## Ta2Ti3Ir [R-3m]
SCAN+rVV10 results
mean atomic volume: 16.3 A^3/atom

## PbSnNb₁₀ [C2/m], uniaxial strain ε = -2.25% along [100]
HSEsol results
mean atomic volume: 18.0 A^3/atom

## Cd₄N₂BrI [R3̄m]
B3LYP+SOC results
mean atomic volume: 20.8 A^3/atom

## Al₂Co₃Nb [P4/mmm]
optB88-vdW results
mean atomic volume: 12.3 A^3/atom

## W2C [I4/mcm]
TM results
mean atomic volume: 11.9 A^3/atom

## Cu₃Ti [Pm3̄m]
GGA-PBEsol results
mean atomic volume: 12.9 A^3/atom

## zinc-blende BeS [F4̄3m], under 1.5 GPa pressure
GGA-PBEsol results
mean atomic volume: 13.9 A^3/atom

## CuPt₂ [I4/mmm]
SCAN results
mean atomic volume: 13.7 A^3/atom

## Zn₅MgO₆ [P3̄m1]
mBEEF results
remark: doubtful: the cell isn't fully relaxed
mean atomic volume: 9.8 A^3/atom

## ZnPt₃CaSr [R3m], under 15 GPa pressure
revTPSS results
mean atomic volume: 17.0 A^3/atom

## AgY₂C [R3̄m]
r²SCAN results
mean atomic volume: 21.1 A^3/atom

## full-Heusler Mn₂TiSi
r²SCAN results
remark: doubtful
mean atomic volume: 11.9 A^3/atom

## InZnNb₄Hf₄ [Cmmm]
r2SCAN+rVV10 results
mean atomic volume: 19.4 A^3/atom

## GaNi₈ [I4/mmm]
GGA-PBEsol results
mean atomic volume: 10.6 A^3/atom

## AlSb [P63/mmc], -1% biaxial strain in the (0001) plane
HSE results
mean atomic volume: 22.8 A^3/atom
lab value: unstrained AlSb (F-43m): volume 28.86 Å³/atom (diffraction)

## Y2B [R-3m]
mBEEF results
mean atomic volume: 27.2 A^3/atom